Simulation summary

Task: estimate the r2SCAN+rVV10+SOC result for Pb3SeTe2 [Immm, #71] (remark: doubtful: the gap is so narrow that the bands may be crossed or inverted).
Answer: theoretical energy gap 0.02 eV

Task: estimate the SG4 result for B2AsN [P-4m2, #115] (+0.5% biaxial strain parallel to (001)).
Answer: theoretical energy gap 0.00 eV

Q: What does LDA give for LuSi [Cmcm, #63] (same cell size and shape as HfSi)?
A: The theoretical energy gap is 0.00 eV.
In experiments on unstrained LuSi (Cmcm), the band gap is 0 eV (metallic, no gap).

Task: estimate the vdW-DF3-opt1 result for Li2LaAgI6 [P-3m1].
Answer: theoretical energy gap 2.76 eV

Task: estimate the mBEEF result for Pt2Fe5Pd [I4/mmm].
Answer: theoretical energy gap 0.00 eV

Q: What does evGW0@r2SCAN give for LiTe [P-1, #2]?
A: The theoretical energy gap is 1.00 eV.

Task: estimate the optB86b-vdW result for KCu4P3 [R-3m, #166].
Answer: theoretical energy gap 0.00 eV

Task: estimate the r2SCAN+SOC result for Mn3AuN [Pm-3m, #221] (remark: not the ground state).
Answer: theoretical energy gap 0.00 eV

Task: estimate the HSE06 result for ScZrCoZn [P4mm, #99] (+1.5% shear, axes [001] and [100]).
Answer: theoretical energy gap 0.00 eV

Q: What does HSE06 give for EuAgSeF [P4/nmm, #129] (ε_[110] = +3%, uniaxial) (remark: doubtful)?
A: The theoretical energy gap is 1.25 eV.
In the lab, unstrained EuAgSeF (P4/nmm) shows a band gap of 2.11 eV (powder, diffuse reflectance spectroscopy).

Task: estimate the HSE06 result for ordered Mg0.25Cd0.5Zn0.25S [P-42m, #111].
Answer: theoretical energy gap 2.86 eV

Task: estimate the HSE12 result for Ac2NOCl [P3m1].
Answer: theoretical energy gap 3.06 eV

Q: What does r²SCAN give for Cu3Au3As2 [Fmmm, #69]?
A: The theoretical energy gap is 0.79 eV.

Q: What does HSE06 give for L12 CrNi3 (ε_[001] = +2%, uniaxial)?
A: The theoretical energy gap is 0.00 eV.

Q: What does HSE03 give for LaIrGa5 [P4/mmm] (on the lattice of LaCoGa5)?
A: The theoretical energy gap is 0.00 eV.

Q: What does DD-RSH-CAM give for Pb2O3 [P21/c, #14] (+3% axial strain along [100] at fixed cross-section)?
A: The theoretical energy gap is 2.32 eV.

Task: estimate the HISS+SOC result for ordered Mg0.4Cd0.2Hg0.2Zn0.2Se [Cm, #8] (same cell size and shape as Mg2CdHgZnS5).
Answer: theoretical energy gap 2.71 eV

Task: estimate the HISS+SOC result for In3SbP3As [Amm2] (on the lattice of In3GaP3As).
Answer: theoretical energy gap 0.00 eV

Task: estimate the vdW-DF3-opt2 result for ScAlN2 [C2/m].
Answer: theoretical energy gap 1.45 eV

Task: estimate the vdW-DF-cx result for V3Ag4 [P6/mmm].
Answer: theoretical energy gap 0.00 eV

Q: What does LDA give for monoclinic AgCNS?
A: The theoretical energy gap is 2.14 eV.
Experiment gives AgCNS (C2/c) a band gap of 3.4 eV (powder, nanostructure, diffuse reflectance).

Task: estimate the HSE06 result for LiMgLaPd2 [I-4m2, #119] (ε_[100] = +0.8%, uniaxial).
Answer: theoretical energy gap 0.00 eV

Task: estimate the r²SCAN result for Cd2Sn2As2BiSb [C2, #5] (2 GPa) (remark: doubtful: the gap is so narrow that the bands may be crossed or inverted).
Answer: theoretical energy gap 0.07 eV

Task: estimate the LAK result for AlB2-type ZrB2 (-2.4% axial strain along [1-100] at fixed cross-section).
Answer: theoretical energy gap 0.00 eV